Simulation summary

Compound & Space group & System & experiment & Functional & Result \\
\hline
hexagonal Fe$_2$SbTe & P$\bar{6}$m2 & ε_[0001] = +0.8%, uniaxial & - & GGA-PBEsol & a 3.958 Å; lattice parameter c 4.976 Å; ρ$_{calc}$ 8.881 g/cm^3; avg. NN distance r$_{NN}$ 2.542 Å; distance from antimony to the closest atom in its first coordination shell 2.603 Å; longest Sb bond length in the first coordination shell 2.603 Å \\
tetragonal LaCuOTe & P4/nmm & - & a = 4.178 Å (single crystal, 153 K, single-crystal X-ray diffraction) & GGA-PBE & a 4.189 Å; lattice parameter c 9.430 Å; ρ$_{calc}$ 6.946 g/cm^3; avg. NN distance r$_{NN}$ 2.537 Å; distance from copper to the closest atom in its first coordination shell 2.668 Å; longest Cu bond length in the first coordination shell 2.962 Å \\
monoclinic PtNi$_3$SiGe$_3$ & Pm & ε$_{biax}$ = +0.8% in the (001) plane & - & GGA-PBEsol & a 5.403 Å; length of lattice vector b 3.503 Å; lattice parameter c 5.790 Å; ρ$_{calc}$ 9.351 g/cm^3; avg. NN distance r$_{NN}$ 2.358 Å; distance from nickel to the closest atom in its first coordination shell 2.316 Å \\
monoclinic InGa$_3$N$_4$ & Cm & ε$_{biax}$ = -0.5% in the (100) plane & - & GGA-PBE & a 12.21 Å; length of lattice vector b 3.287 Å; lattice parameter c 5.715 Å; ρ$_{calc}$ 6.208 g/cm^3; avg. NN distance r$_{NN}$ 1.986 Å; distance from gallium to the closest atom in its first coordination shell 1.936 Å \\
Ag2GeS3 & Cmc21 & - & a = 11.788, b = 7.075, c = 6.343 Å (300 K, synchrotron powder XRD, on the paper's own axes), density 4.82 g/cm³ (orthorhombic, experimental) & r²SCAN & a 11.80 Å; length of lattice vector b 7.031 Å; lattice parameter c 6.450 Å; ρ$_{calc}$ 4.772 g/cm^3; avg. NN distance r$_{NN}$ 2.309 Å \\
monoclinic HfTiO$_4$ & P2$_1$/c & ε_[100] = -2%, uniaxial & unstrained HfTiO4 (Pbcn): density 7.21 g/cm³ & GGA-PBEsol & a 5.486 Å; length of lattice vector b 4.789 Å; lattice parameter c 5.579 Å; ρ$_{calc}$ 7.116 g/cm^3; avg. NN distance r$_{NN}$ 1.965 Å; distance from oxygen to the closest atom in its first coordination shell 1.929 Å \\
rhombohedral Pb$_3$HgSe$_4$ & R$\bar{3}$m & - & - & GGA-PBE & a 4.339 Å; lattice parameter c 42.03 Å; ρ$_{calc}$ 8.273 g/cm^3; avg. NN distance r$_{NN}$ 3.040 Å \\
hexagonal CaFe$_2$In$_3$Al$_6$ & P6/mmm & - & - & GGA-PBE & a 8.559 Å; lattice parameter c 3.841 Å \\
trigonal Te & - & ε_[0001] = +1.2%, uniaxial & unstrained Te (A8, P3121): a = 4.456, c = 5.927 Å (298 K); unstrained Te (hexagonal (trigonal symmetry), P3121): density 6.24 g/cm³ (298 K) & GGA-PBE & a 4.484 Å; lattice parameter c 6.042 Å; ρ$_{calc}$ 6.042 g/cm^3; avg. NN distance r$_{NN}$ 2.896 Å; distance from tellurium to the closest atom in its first coordination shell 2.896 Å; longest Te bond length in the first coordination shell 2.896 Å \\
orthorhombic FePt$_2$Ni$_9$ & Cmmm & ε$_{biax}$ = +3% in the (001) plane & - & GGA-PBE & a 5.284 Å; length of lattice vector b 15.84 Å; lattice parameter c 3.470 Å; ρ$_{calc}$ 11.14 g/cm^3; avg. NN distance r$_{NN}$ 2.523 Å; distance from iron to the closest atom in its first coordination shell 2.487 Å \\
AsI3 & R-3 & at 1.5 GPa & AsI3 (R-3) at ambient pressure: a = 7.193, c = 21.372 Å; AsI3 (hexagonal, R-3) at ambient pressure: density 4.73 g/cm³ (298 K) & r2SCAN+D3(BJ) & a 6.985 Å; lattice parameter c 19.59 Å; ρ$_{calc}$ 5.485 g/cm^3; avg. NN distance r$_{NN}$ 2.772 Å; distance from arsenic to the closest atom in its first coordination shell 2.772 Å \\
triclinic SbTiNbO$_6$ & P$\bar{1}$ & ε$_{biax}$ = +1% in the (001) plane & - & r²SCAN & a 4.897 Å; length of lattice vector b 5.566 Å; lattice parameter c 8.592 Å; ρ$_{calc}$ 5.307 g/cm^3; avg. NN distance r$_{NN}$ 1.903 Å; distance from titanium to the closest atom in its first coordination shell 1.786 Å \\
tetragonal K$_2$OsCl$_5$Br & I4mm & - & - & GGA-PBE & a 7.103 Å; lattice parameter c 10.16 Å; ρ$_{calc}$ 3.405 g/cm^3; avg. NN distance r$_{NN}$ 2.634 Å; distance from chlorine to the closest atom in its first coordination shell 2.348 Å; longest Cl bond length in the first coordination shell 2.362 Å \\
SrTiO3 & P4/mbm & -1.6% biaxial strain in the (110) plane & unstrained SrTiO3 (Pm-3m): density 5.13 g/cm³ (synthetic) & GGA-PBEsol & a 5.494 Å; lattice parameter c 3.834 Å; ρ$_{calc}$ 5.269 g/cm^3; avg. NN distance r$_{NN}$ 2.086 Å; distance from oxygen to the closest atom in its first coordination shell 1.917 Å; longest O bond length in the first coordination shell 1.967 Å \\
tetragonal MoRuN & I$\bar{4}$m2 & - & - & r²SCAN & a 4.140 Å; lattice parameter c 8.214 Å; ρ$_{calc}$ 9.957 g/cm^3; avg. NN distance r$_{NN}$ 2.058 Å \\
dhcp Al & P6$_3$/mmc & ε$_{biax}$ = +2% in the (0001) plane & unstrained Al (Fm-3m): density 2.7 g/cm³ (cast) & GGA-PBE & a 2.911 Å; lattice parameter c 9.250 Å; ρ$_{calc}$ 2.641 g/cm^3; avg. NN distance r$_{NN}$ 2.859 Å; distance from aluminum to the closest atom in its first coordination shell 2.859 Å; longest Al bond length in the first coordination shell 2.911 Å \\